Computed values

| Formula | Symmetry | System | Functional | Remark | Volume per atom [A^3/atom] | experiment |
|---|---|---|---|---|---|---|
| monoclinic Fe₇Co₅Ni₂ | P2/m, no. 10 | -1% biaxial strain in the (001) plane | PET-OMat-S (machine-learned potential) | - | 11.4 | - |
| Fe3Mn6GeSi2 | P-3m1 | -2.25% biaxial strain in the (0001) plane | GGA-PBEsol | - | 10.4 | - |
| monoclinic GeHfO₄ | P2₁/m, no. 11 | - | SevenNet-l3i5 (machine-learned potential) | doubtful | 18.1 | GeHfO4 (I41/a): volume = 10.34 Å³/atom (diffraction) |
| MnCoNi6 | P4/mmm | -1% uniaxial strain along [001] | GGA-PBEsol | - | 10.6 | - |
| trigonal HfZrSnS₆ | P3m1, no. 156 | - | PBE+D3(BJ) | - | 21.9 | - |
| CaF2-type CoSi₂ | - | - | r²SCAN | - | 12.5 | volume = 12.87 Å³/atom (diffraction) |
| hexagonal ZrTiN₂ | P6̄m2, no. 187 | -1.5% biaxial strain in the (0001) plane | GGA-PBEsol | - | 10.3 | - |
| Pb4SSe3 | P4/mmm | - | GFN1-xTB (tight binding) | - | 25.1 | - |
| tetragonal Mo₂N | I4₁/amd, no. 141 | +3% biaxial strain in the (001) plane | GGA-PBE | - | 12.5 | unstrained Mo2N (I41/amd): volume = 11.76 Å³/atom (diffraction) |
| Bi3Se4Br | C2/m | - | GFN1-xTB (tight binding) | - | 25.1 | - |
| hexagonal SnGe | P6₃mc, no. 186 | - | GFN1-xTB (tight binding) | - | 28.3 | - |
| tetragonal LuNi₂B₂C | I4/mmm, no. 139 | at 4 GPa | r²SCAN | - | 10.2 | - |
| Cd2In3ScO8 | R-3m | - | GGA-PBEsol | - | 13.7 | - |
| MgHfO3 | Pnma | - | MACE-MPA-0 (machine-learned potential) | - | 11.5 | - |
| rhombohedral VNbCB | R3m, no. 160 | - | GGA-PBE | - | 10.6 | - |
| hexagonal InAlN₂ | P6̄m2, no. 187 | - | LDA | - | 12.2 | - |
| tetragonal BiYO₂Te | I4mm, no. 107 | +1.6% uniaxial strain along [100] | PET-OMat-S+D3(BJ) (machine-learned potential) | - | 19.6 | - |
| monoclinic Cr₄MnO₁₀ | C2/m, no. 12 | - | PBE+U | - | 13.3 | - |
| rhombohedral ZrV₄N₅ | R3̄m, no. 166 | - | GFN1-xTB (tight binding) | doubtful: it relaxed to a cell whose proportions differ from the given one's by over 8% | 8.7 | - |
| orthorhombic InAuS | Cmme, no. 67 | - | GGA-PBE | doubtful: it relaxed to a cell whose proportions differ from the given one's by over 8% | 31.4 | - |
| hexagonal SiGe | P6₃/mmc, no. 194 | - | PW91 | - | 18.8 | - |
| Ag3BO3 | R-3c | +0.75% biaxial strain in the (0001) plane | GGA-PBE | - | 14.3 | unstrained Ag3BO3 (R-3c): volume = 13.59 Å³/atom (diffraction) |
| monoclinic NiCu₃Al₃ | Cm, no. 8 | -2.25% uniaxial strain along [010] | PET-OMat-S (machine-learned potential) | - | 12.7 | - |
| trigonal Ge₂Ga₂O₅ | P3̄m1, no. 164 | - | rev-vdW-DF2 | - | 11.9 | - |